DFT results

| Compound | Space group | Case | Theory | Remark | Result | experimental value |
|---|---|---|---|---|---|---|
| CaMg₃O₂S₂ | C2, no. 5 | - | DFT (PBEsol) | - | static dielectric constant 11.7 | - |
| Sc2HfAg | P4/mmm | - | vdW-DF3-opt2 | - | formation energy -0.15 eV/atom | - |
| Mn₂PtNi₉ | P3̄m1, no. 164 | - | MACE-MPA-0 (machine-learned potential) | - | volume 11.7 Å³/atom | - |
| ZnAlSbTe | R3m, no. 160 | - | PET-OMAD-S+D3(BJ) (machine-learned potential) | - | bulk modulus 54 GPa | - |
| Ba₃SrC₈ | C2, no. 5 | +1.8% shear, axes [100] and [010] | OFR2 | - | theoretical smallest direct gap 2.372 eV | - |
| Sr₄SbCl₅ | Immm, no. 71 | lattice fixed to that of Ba₄SbCl₅ | hybrid DFT (HSE06) | - | theoretical smallest direct gap 2.250 eV | - |
| BeCa3O4 | I-42m | - | DFT (r2SCAN) | without LO-TO splitting | highest zone-center phonon frequency 613 cm-1 | - |
| CuO | P4₂/mmc, no. 131 | -2.4% axial strain in the [001] direction | DFT (r2SCAN) | - | lattice constant a 2.925 Å; lattice constant c 5.003 Å; density 6.172 g/cm³; mean distance to the nearest neighbour 1.924 Å; shortest distance from O to its first shell of neighbours 1.924 Å; longest distance from O to its first shell of neighbours 1.924 Å | unstrained CuO (monoclinic, C2/c): density = 6.4 g/cm³ (298 K) |
| zircon-type LaVO₄ | - | under 1.5 GPa pressure | DFT (r2SCAN) | - | theoretical band gap 3.45 eV | LaVO4 (monoclinic monazite, P21/c) at ambient pressure: band gap = 3.5 eV (powder) |
| Sb₂S₂Te | R3̄m, no. 166 | - | PBEsol+D3 | - | volume 25.3 Å³/atom | - |
| YRhTe | F-43m | - | DFT (PBEsol) | - | theoretical band gap 0.34 eV | - |
| ScRhZn2Cd2 | Imm2 | - | hybrid DFT (HSE06) | - | theoretical band gap 0.20 eV | - |